rSCAN gives cubic nickel(II) chromite a density of states within about 0.4 eV of the Fermi energy of 0.446 states/eV per atom, a spin polarization ratio near the Fermi energy of 100 % and a maximum atom-resolved spin moment of 2.806 μB. Measurements on NiCr2O4 (Fddd) find an ordered moment of 1.83 μB (for Ni, 2 K, neutron powder diffraction).
PBE+D3(BJ) predicts that orthorhombic AlAuSe2 (Pmn21, no. 31) (-2.4% uniaxial strain along [100]) has an atomic volume of 23 Å^3/atom.
LDA+U gives Eu3In2O5F2 (I4/mmm) (remark: doubtful) a density of states within about 0.4 eV of the Fermi energy of 0.125 states/eV per atom and a spin polarization ratio near the Fermi energy of 82.01 %.
PET-OMat-S (machine-learned potential) gives IrCoCuAl (F-43m) an enthalpy of formation of -0.3 eV atom⁻¹.
GGA-PBE gives trigonal Zn5MgO6 (P3m1, no. 156) (-0.8% biaxial strain in the (10-10) plane) a strain energy Es of 0.975 meV per atom and an average in-plane normal stress (+ tensile, − compressive) of -1.421 GPa.
GGA-PBE predicts that TiTaO4 (Cmmm) has a largest Ti–ligand distance in the first coordination shell of 2.048 Å.
LDA (VWN) predicts that hexagonal TaCrS4 (P-6m2, no. 187) (at 1 GPa) has a density of states within about 0.2 eV of the Fermi energy of 0.437 states/eV per atom.
r²SCAN predicts that a sheet of GeSe2 (+1.6% biaxial strain in its plane) has an avg. NN distance rNN of 2.578 Å, a distance between the outermost atomic planes of 2.951 Å, a minimum distance from Se to its nearest neighbors of 2.578 Å and a largest Se–ligand distance in the first coordination shell of 2.578 Å.
PET-OMAD-S (machine-learned potential) predicts that monoclinic Pb6SSe5 (Cm, no. 8) has a lowest zone-center optical phonon frequency (negative if imaginary) of 16.36 cm⁻¹.
LDA predicts that trigonal NbSiC2 (P3m1, no. 156) (-0.8% biaxial strain in the (0001) plane) has a density of states within about 0.4 eV of the Fermi energy of 0.381 states/eV per atom.
GGA-PBEsol gives monoclinic AlGa2GdO6 (Cm, no. 8) a density ρ of 5.871 g/cm3, an avg. NN distance rNN of 1.872 Å, an a of 12.63 Å, a lattice parameter b of 3.194 Å, a unit-cell edge length c of 6.017 Å and a β (conventional cell) of 102.0 degrees.
GFN1-xTB (tight binding) predicts that trigonal ordered Si0.25Ge0.75 (P3m1, no. 156) (+3% biaxial strain in the (0001) plane) has an atomic volume of 25 Å^3/atom.
PBE+rVV10L predicts that hexagonal TiWSe2Te2 (P-6m2, no. 187) (+0.5% biaxial strain in the (0001) plane) (remark: doubtful: the average over energy may be far from the value at the Fermi level itself, and can even change the other way) has a density of states within about 0.2 eV of the Fermi energy of 0.510 states/eV per atom.
GGA-PBE predicts that hexagonal CsCoCl3 (cesium trichlorocobaltate(II)) (P63/mmc, no. 194) has an atomic volume of 28 Å^3/atom. Experimentally, it has a volume of 27.09 Å³/atom (diffraction).
PET-OMat-S+D3(BJ) (machine-learned potential) gives In2Ga2Se3Te (P3m1) (-3% biaxial strain in the (0001) plane) an atomic volume of 27 Å^3/atom.
GGA-PBE predicts that tetragonal ordered In0.5Al0.5P (P-4m2, no. 115) has a direction-averaged hole mass mh (harmonic mean) of 0.244 m0.